compound  space group  system  theory  remark  result  experiment
magnesium metasilicate  P2_1/m  -  rVV10  -  electron effective mass 0.43 electron masses  -
Al4CuIr  C2/m  -  HSE  -  lowest optical phonon at the zone centre (negative if imaginary) 104.4 cm⁻¹  -
ordered In0.5Al0.5Se  Cc  -  LDA  doubtful: it relaxed to a cell whose proportions differ from the given one's by over 8%  volume 25 Å³ per atom  -
As2Cs2HgNa2  R-3m  -  GGA-PBEsol  without LO-TO splitting  highest zone-center phonon 238 cm⁻¹  -
Ga2Na2O2SSe  Pm  +2% (001) biaxial strain, out-of-plane dimension fixed  r²SCAN  -  static dielectric constant 7  -
hexagonal close-packed iridium  -  +2.4% biaxial strain parallel to (11-20)  PET-OMat-S (machine-learned potential)  -  volume 15 Å³ per atom  unstrained Ir (Fm-3m): volume 14.15 Å³/atom (diffraction)
Sr2P2O7  C2/m  +1.12% shear strain between [001] and [010]  DSH  -  calculated smallest direct gap 9.559 eV  -
AsCuS2  Pnma  -  r²SCAN  -  calculated band gap 0.4 eV  -
tantalum nitride  P6_3/mmc  -  MACE-MPA-0 (machine-learned potential)  -  highest zone-centre vibration of the computed cell 505.3 cm⁻¹  -
ordered ZnSiP0.5As1.5  C2  +3% biaxial strain parallel to (001)  DD-RSH-CAM  -  calculated band gap 1.6 eV  -
1T-hafnium ditelluride  -  P = 0.5 GPa  HSE06+D3(BJ)  -  lowest optical phonon at the zone centre (negative if imaginary) 105.8 cm⁻¹  -
tetragonal silicon disulfide  -  -  PET-MAD-S 1.6 (machine-learned potential)  -  volume 22 Å³ per atom  volume 21.34 Å³/atom (diffraction)